First-principles data

[DFT-r2SCAN] cubic perovskite strontium metasilicate, 15 GPa (remark: without LO-TO splitting): highest-frequency Γ mode without LO–TO splitting = 711 cm⁻¹
[r2SCAN0] As1 Br6 Li2 Rb1 in R-3: theoretical E_gap = 4.8 eV
[DFT-PBEsol] titanium palladium silicide TiPdSi in P-6m2: bulk modulus = 176 GPa
[DFT-r2SCAN] Cl3 Ga1 I2 Na4 in Cm: formation energy from the elements = -1.6 eV per atom
[PET-OMAD-S (machine-learned potential)] 2H-AuAlO2: C44 = 44.17 GPa, νH = 0.309, longitudinal wave velocity of the polycrystalline aggregate = 5.538 km s⁻¹, transverse sound velocity vt of the polycrystalline aggregate = 2.911 km s⁻¹, Debye temperature ΘD from the average sound velocity = 435.1 K
[DFT-r2SCAN] trirutile-type MgBi2O6: volume = 13 Å³ per atom
[DFT-r2SCAN] Ti4RhPd intermetallic in P4/mmm, -3% equibiaxial strain in (001): volume = 15 Å³ per atom
[HSE06+D3(BJ)] indium gallium sulfide InGaS3 in Cmc2_1, -3% axial strain in the [100] direction: theoretical minimum direct band gap = 3.120 eV, E(ε) − E(0) = 6.821 meV atom⁻¹, applied uniaxial stress (σ > 0 for tension) = -3.450 GPa; vs experiment: unstrained InGaS3 (P61): band gap = 2.73 eV (imaging spectroscopic ellipsometry)